Within DFT (LDA), Fe<sub>2</sub>Co (space group P-3m1, #164) is found to have a volume of 11 Å³ per atom.
In the lab, CuC4N2H4Cl2 (C2/m) at ambient pressure shows a volume of 11.66 Å³/atom (293 K, diffraction). CuC<sub>4</sub>N<sub>2</sub>H<sub>4</sub>Cl<sub>2</sub> (space group C2/m, #12) (pressure: 6 GPa) was studied in r2SCAN+D4, where its volume equals 10 Å³ per atom.
Within DFT-HSE06, ordered Hg<sub>0.25</sub>Zn<sub>0.75</sub>O (space group P-4m2, #115) is found to have a volume of 13 Å³ per atom.
Within DFT (LDA), MgAl2Se4 (space group I-42m) is found to have a volume of 24 Å³ per atom.
ScPd<sub>2</sub>CuGa<sub>2</sub> (space group P-3m1, #164) was studied in DFT-r2SCAN, where its volume equals 16 Å³ per atom.
LaInOSe2 (space group Aem2) was studied in SevenNet-l3i5 (machine-learned potential), where its volume equals 23 Å³ per atom.
Within HSE06+D3(BJ), Hf<sub>3</sub>SSe<sub>4</sub>Te (space group P3m1, #156) is found to have a volume of 24 Å³ per atom.
CsK<sub>2</sub>AgO<sub>2</sub> (space group I4/mmm, #139) was studied in DFT-PBEsol, where its volume equals 23 Å³ per atom.
Within DFT-PBEsol, Ge9Si5 (space group R3m) is found to have a volume of 22 Å³ per atom.
Within AM05, La<sub>2</sub>Co<sub>2</sub>AlSi (space group P4mm, #99) is found to have a volume of 20 Å³ per atom.
Hf<sub>3</sub>ZrN<sub>3</sub> (space group R3m, #160) was studied in DFT-r2SCAN, where its volume equals 13 Å³ per atom.
Within HISS, Ti<sub>3</sub>Fe<sub>2</sub>Ni (space group P4/mmm, #123) is found to have a volume of 13 Å³ per atom.
Within PET-OMat-S (machine-learned potential), HfTaSi (space group P4/nmm, #129) is found to have a volume of 18 Å³ per atom.
ordered YTiSi<sub>0.5</sub>Ge<sub>0.5</sub> (space group Imma, #74) was studied in MACE-MPA-0 (machine-learned potential), where its volume equals 21 Å³ per atom.
Within AM05, BaLaNO (space group R3m, #160) is found to have a volume of 20 Å³ per atom.
Within DFT-r2SCAN, Ba<sub>2</sub>SrAl<sub>2</sub>As<sub>4</sub> (space group C2/m, #12) is found to have a volume of 28 Å³ per atom.